DFT results

Crystal & Symmetry & Case & Functional & Remark & Result & experiment \\
\hline
Rb2RhCo2S4 & Fmmm & - & r2SCAN+rVV10 & - & conduction-band effective mass 0.90 m_0 & - \\
GaAlSb2 (gallium aluminum antimonide) & R3m & neutral vacancy on the Sb sublattice (next to 4 Al), 32-atom cell & HSE06 & - & calculated energy separation between the highest filled and lowest empty states 0.000 eV & - \\
ZrTi2SnS8 (zirconium titanium tin sulfide) & P3m1 & neutral Sn antisite on the S site (site 1 of 8), 36-atom cell & r2SCAN+D3(BJ) & - & cell spin magnetic moment 3.974 μ_B; largest atomic spin magnetic moment 0.580 μ_B & - \\
TiSn3NbS10 & P3m1 & - & LDA & - & density of states N(E) averaged over approximately EF ± 0.4 eV 0.237 states/eV per atom & - \\
Co2Al5 & P63/mmc & Re substituting for Co (12-fold site), 1 in 8 & HSE06 & - & density of states N(E) averaged over approximately EF ± 0.4 eV 0.269 states/eV per atom & - \\
dicopper tin trisulfide & Cmc21 & (110) surface, 11.4 Å film & MS1 & - & calculated band gap 0.46 eV & - \\
Ta-Co-Al compound TaCoAl2 & P4/mmm & (110) surface, 12.0 Å film & LDA & - & density of states N(E) averaged over approximately EF ± 0.2 eV 0.578 states/eV per atom; spin polarization near the Fermi level -7.19 %; largest atomic spin magnetic moment 0.425 μ_B & - \\
Mn-Co-Ga compound MnCo3Ga4 & P4/mmm & Pd substituting for Co (8-fold site), 1 in 12 & PBEsol & - & density of states N(E) averaged over approximately EF ± 0.4 eV 0.543 states/eV per atom; spin polarization near the Fermi level -8.06 %; cell spin magnetic moment 9.553 μ_B; largest atomic spin magnetic moment 2.403 μ_B & - \\
GeC & P2/m & sheet, 1 layer & HSE06+D3(BJ) & - & calculated band gap 0.49 eV & - \\
ZrCo4Ge6 (zirconium cobalt germanide) & I-42m & (001) surface, 4.3 Å film & N12 & doubtful: it includes the strain energy of another functional's geometry & surface energy per unit area 1.64 J m⁻² & - \\
La-Ag-Al compound LaAg2Al2 & I4/mmm & (100) surface, 9.0 Å film & PBEsol & - & workfunction 3.79 eV & - \\
Y3NiAl3Ge2 (yttrium nickel aluminum germanide) & P31m & Ga substituting for Ge, 1 in 6 & HSE06 & - & substitution energy E_sub 0.29 eV & - \\
BaZnCl4 & Pbcn & - & HSE06 & - & lattice parameter a 6.541 angstrom; lattice constant b 15.45 angstrom; cell length c 6.925 angstrom; volumetric mass density 3.269 g/cm^3; average nearest-neighbor distance ⟨dNN⟩ 2.437 angstrom; separation of the closest pair of atoms 2.281 angstrom & a = 6.49, b = 15.374, c = 6.824 Å (diffraction, on the paper's own axes) \\
BaZrP2 & R-3m & (11-20) surface, 3.9 Å film & vdW-DF-cx & - & electron affinity (EA) 2.59 eV & - \\
W3S4Te2 & Cm & - & HSE06+D3(BJ) & - & conduction-band effective mass 0.49 m_0 & - \\
CsCaN3O6 & R3 & neutral Ca vacancy, 44-atom cell, from the pure elements & HSE06 & doubtful: it includes the strain energy of another functional's geometry & formation energy E_f 9.32 eV & - \\
CsBe2I5 & C2 & neutral Be vacancy, 32-atom cell & r2SCAN & - & calculated largest eigenvalue gap in the neighborhood of the Fermi level 3.012 eV; calculated energy separation between the highest filled and lowest empty states 1.119 eV & - \\
Mg2TaN3 (magnesium tantalum nitride) & C2/c & - & r2SCAN & - & conduction-band effective mass 0.61 m_0 & - \\
Sr-La compound SrLa2 & - & (110)-oriented slab, about 8 Å thick & LDA+U+SOC & - & workfunction 2.91 eV & - \\
Cu4In3Sn & Pmm2 & - & r2SCAN+SOC & - & density of states N(E) averaged over approximately EF ± 0.4 eV 0.303 states/eV per atom & - \\
La-Pd-Pb compound La2Pd2Pb & P4/mbm & Au substituting for Pd, 1 in 12 & mBEEF & doubtful: it includes the strain energy of another functional's geometry & substitution energy E_sub -0.04 eV & - \\
Mo2AsS2 & P21/m & (010) surface, 9.5 Å film & r2SCAN+rVV10 & - & calculated band gap 0.00 eV & - \\
Sc-Ru-Pt compound Sc3Ru2Pt & P-3m1 & - & r2SCAN & - & density of states N(E) averaged over approximately EF ± 0.4 eV 0.387 states/eV per atom & - \\
BaTaSe3 (barium tantalum selenide) & P63/mmc & Sr substituting for Ba, 1 in 6 & HSE06 & doubtful: it includes the strain energy of another functional's geometry & substitution energy E_sub 0.49 eV & - \\